[HSE06+D3(BJ)] Ge3Ga3Sb3SeS2 (P31m, no. 157), uniaxial strain ε = -2% along [11-20]: theoretical smallest valence-to-conduction band gap at the same k-point = 0.647 eV, strain energy = 2.793 meV per atom, uniaxial tensile stress (negative in compression) = -1.792 GPa
[vdW-DF-C09] GaAlB3N5 (R3m): theoretical smallest valence-to-conduction band gap at the same k-point = 3.615 eV
[PBEsol] Cu2CdO4 (I41/amd, no. 141): theoretical smallest valence-to-conduction band gap at the same k-point = 0.818 eV
[HSE06] MgCd2S3 (P3m1, no. 156), under biaxial strain of -2% in the (0001) plane: theoretical smallest valence-to-conduction band gap at the same k-point = 2.501 eV
[HSE06] MgZnS2 (P3m1, no. 156): theoretical smallest valence-to-conduction band gap at the same k-point = 3.688 eV
[GLLB-SC] Al4SiC4 (P63mc, no. 186), under biaxial strain of +0.75% in the (0001) plane: theoretical smallest valence-to-conduction band gap at the same k-point = 3.023 eV [lab value: unstrained Al4SiC4 (hexagonal wurtzite-type Al4SiC4, P63mc): smallest direct gap 3.2 eV (phase modulated spectroscopic ellipsometry)]
[HSE06] Y2GeO5 (Cmc21, no. 36), under biaxial strain of +2% in the (001) plane: theoretical smallest valence-to-conduction band gap at the same k-point = 3.934 eV
[LMBJ] Li2BiSbSe4 (P2/m): theoretical smallest valence-to-conduction band gap at the same k-point = 1.288 eV
[evGW0@PBEsol] GaNbO4 (I-4, no. 82): theoretical smallest valence-to-conduction band gap at the same k-point = 7.321 eV
[HISS] In4Ga3As7 (R3m, no. 160): theoretical smallest valence-to-conduction band gap at the same k-point = 0.741 eV
[TASK] Mg3CdO4 (Pmmm, no. 47): theoretical smallest valence-to-conduction band gap at the same k-point = 4.510 eV
[HSE06] Pb4SSe2Te (P2/m, no. 10), under biaxial strain of +0.8% in the (001) plane: theoretical smallest valence-to-conduction band gap at the same k-point = 0.670 eV
[evGW0@r2SCAN] ZnHfN2 (P3m1, no. 156): theoretical smallest valence-to-conduction band gap at the same k-point = 3.655 eV
[DD-r2SCANH] NaIrS2 (P63/mmc, no. 194): theoretical smallest valence-to-conduction band gap at the same k-point = 1.908 eV
[r2SCAN0] Mg2Cd3SSe4 (R3m, no. 160), under biaxial strain of +1.5% in the (0001) plane, other dimensions fixed: theoretical smallest valence-to-conduction band gap at the same k-point = 2.925 eV
[DD-RSH-CAM] RbKI2O6 (Pm): theoretical smallest valence-to-conduction band gap at the same k-point = 4.503 eV
[r2SCANh] Al3P2As (P3m1), -0.75% uniaxial strain along [1-100]: theoretical smallest valence-to-conduction band gap at the same k-point = 3.413 eV
[DD-r2SCANH] BaZnTe2O7 (Ama2), -3% biaxial strain in the (001) plane: theoretical smallest valence-to-conduction band gap at the same k-point = 4.865 eV
[r2SCAN] NaLi2Bi (R3m, no. 160): theoretical smallest valence-to-conduction band gap at the same k-point = 0.486 eV
[r2SCAN] ScGaN2 (R-3m), +2.4% uniaxial strain along [11-20]: theoretical smallest valence-to-conduction band gap at the same k-point = 3.183 eV
[SCAN] Al3B2As5 (R3m, no. 160), with the lattice vectors of Ga3B2As5: theoretical smallest valence-to-conduction band gap at the same k-point = 0.771 eV
[HSE06+D3] β-GaTe, uniaxial strain ε = +2.4% along [1-100]: theoretical smallest valence-to-conduction band gap at the same k-point = 1.242 eV, strain energy = 3.758 meV per atom, uniaxial tensile stress (negative in compression) = 1.645 GPa [lab value: GaTe (P63/mmc): smallest direct gap 1.45 eV (film, optical transmission)]
[r2SCAN+rVV10] SnMg3SeTe3 (Pmm2, no. 25): theoretical smallest valence-to-conduction band gap at the same k-point = 1.465 eV
[GW (G0W0 from r2SCAN)] NaScRuH6 (F-43m, no. 216), with the lattice vectors of NaYRuH6: theoretical smallest valence-to-conduction band gap at the same k-point = 3.528 eV